compound & symmetry & method & result & measured \\
\hline
PbPd3 & Pm-3m & r²SCAN+D3 & unit cell dimension a 4.045 Å & a = 4.01 Å (L1_2 (AuCu3 type)) \\
alpha-Mg & - & vdW-DF-cx & unit cell dimension a 3.186 Å; c-axis length 5.228 Å & a = 3.203, c = 5.199 Å (hexagonal) \\
yttrium gallium garnet (Ga5Y3O12) & - & optB86b-vdW & unit cell dimension a 12.334 Å & a = 12.27 Å (garnet) \\
yellow-phase SnCsI3 & - & AM05 & unit cell dimension a 10.767 Å; unit cell dimension b 4.752 Å; c-axis length 17.891 Å & a = 10.35, b = 4.763, c = 17.684 Å (300 K, diffraction, on the paper's own axes) \\
CoPS3 & C2/m & vdW-DF3-opt2 & unit cell dimension a 5.807 Å; unit cell dimension b 10.004 Å; c-axis length 6.234 Å; angle between the a and c axes 107.75 ° & a = 5.897, b = 10.216, c = 6.664 Å (monoclinic layered, single crystal, 250 K, single-crystal neutron diffraction, on the paper's own axes) \\
bixbyite Y2O3 & - & RPBE & unit cell dimension a 10.744 Å & a = 10.601 Å (diffraction) \\
CdI2-type MgI2 & - & PBEsol & unit cell dimension a 4.131 Å; c-axis length 7.032 Å & a = 4.14, c = 6.9 Å (CdI2 type) \\
MnBr2 & P-3m1 & r²SCAN+D4 & unit cell dimension a 3.842 Å; c-axis length 6.312 Å & a = 3.89 Å \\
RbTbSe2 & R-3m & r²SCANh & unit cell dimension a 4.232 Å; c-axis length 23.834 Å & a = 4.22, c = 23.631 Å (153 K, diffraction) \\
tetragonal WSi2 & - & r²SCANh & unit cell dimension a 3.204 Å; c-axis length 7.787 Å & a = 3.211, c = 7.868 Å (C11) \\
dhcp La & P63/mmc & AM05 & unit cell dimension a 3.681 Å; c-axis length 11.776 Å & a = 3.75 Å (hcp, 298 K) \\
klockmannite CuSe & - & r2SCAN & unit cell dimension a 3.984 Å; c-axis length 17.338 Å & a = 3.93, c = 17.22 Å (klockmannite) \\
C15 Cu2Mg & - & optB88-vdW & unit cell dimension a 7.030 Å & a = 7.05 Å (cubic Laves, Cu2Mg type) \\
manganocolumbite (Nb2MnO6) & - & BLYP & unit cell dimension a 14.561 Å; unit cell dimension b 5.904 Å; c-axis length 5.155 Å & a = 14.424, b = 5.761, c = 5.084 Å (diffraction, on the paper's own axes) \\
chalcopyrite InCuSe2 & - & PBE & unit cell dimension a 5.867 Å; c-axis length 11.812 Å & a = 5.77, c = 11.54 Å (chalcopyrite) \\
orthorhombic BaCO3 & Pnma & MS2 & unit cell dimension a 6.433 Å; unit cell dimension b 5.316 Å; c-axis length 8.936 Å & a = 6.434, b = 5.315, c = 8.904 Å (diffraction, on the paper's own axes) \\